First-principles data

copper(II) ferrite (CuFe2O4) (R3m, no. 160)
functional: r²SCAN+U
ΔEf: -1.39 eV atom⁻¹
experimental value: CuFe2O4 (phase not stated): formation enthalpy = -230.69 kcal/mol (single crystal, 298 K)

InTaO3 (P4mm, no. 99)
functional: GGA-PBE
ΔEf: -2.14 eV atom⁻¹

Cs2CaPt2 (Ibam, no. 72)
functional: GGA-PBE
ΔEf: -0.22 eV atom⁻¹

lithium tungsten oxide (Li2WO4) (P2/c, no. 13)
functional: HSE06 hybrid DFT
ΔEf: -2.19 eV atom⁻¹
experimental value: Li2WO4 (R-3): formation enthalpy = -1603 kJ/mol, or -2.373 eV/atom

VBrOF6 (P-1, no. 2)
functional: r²SCAN+D4
ΔEf: -2.02 eV atom⁻¹

CsBaVS4 (P2_1/m, no. 11)
functional: GGA-PBE
ΔEf: -1.44 eV atom⁻¹

B2 indium monotelluride
functional: r2SCAN meta-GGA
ΔEf: -0.10 eV atom⁻¹
experimental value: InTe (I4/mcm): formation enthalpy = -71.2 kJ/mol (298.15 K, direct synthesis in a calorimetric bomb)

ZnAl2SiSb4 (I-42m, no. 121)
functional: HSE06+D3
ΔEf: -0.07 eV atom⁻¹

LiAsTeS (C2, no. 5)
functional: r²SCAN+D4
ΔEf: -0.58 eV atom⁻¹

Rb4Tl3In3 (Imm2, no. 44)
functional: r²SCAN+rVV10
ΔEf: -0.21 eV atom⁻¹

KRh2As2 (I4/mmm)
functional: r²SCAN+rVV10
ΔEf: -0.69 eV atom⁻¹

ordered Ba0.5Ca0.5MnAs2 (Pmn2_1, no. 31)
functional: r2SCAN meta-GGA
ΔEf: -0.93 eV atom⁻¹

CsBaI3 (Pnma, no. 62)
functional: r²SCAN+rVV10
ΔEf: -1.97 eV atom⁻¹

TiNbAl6 (Cmmm, no. 65)
functional: r2SCAN meta-GGA
ΔEf: -0.45 eV atom⁻¹

BeCoF4 (Cmcm)
functional: r²SCAN+U
ΔEf: -2.91 eV atom⁻¹

NaFe2F6 (P312, no. 149)
functional: r²SCAN+U
ΔEf: -2.68 eV atom⁻¹

CaCrCl4 (I4/mcm, no. 140)
functional: r²SCAN+rVV10
ΔEf: -2.10 eV atom⁻¹

lithium thiogermanate (Li4GeS4) (P4_2/nmc, no. 137)
functional: r2SCAN meta-GGA
ΔEf: -1.21 eV atom⁻¹

U4BN4 (Cmcm, no. 63)
functional: r2SCAN meta-GGA
ΔEf: -1.40 eV atom⁻¹

2H-tungsten sulfoselenide
functional: r²SCAN+rVV10
ΔEf: -0.76 eV atom⁻¹

Li2CoBr2Cl2 (Cmmm, no. 65)
functional: r²SCAN+rVV10
ΔEf: -1.46 eV atom⁻¹

BaNi2SiP3 (P4_2/mmc, no. 131)
functional: r2SCAN meta-GGA
ΔEf: -0.68 eV atom⁻¹

Fe4NiAl8 (I4/mmm)
functional: r2SCAN meta-GGA
ΔEf: -0.31 eV atom⁻¹

moncheite (platinum ditelluride)
functional: r²SCAN+rVV10
ΔEf: -0.43 eV atom⁻¹
experimental value: formation enthalpy = -81 kJ/mol (powder, 298.15 K, calorimetry)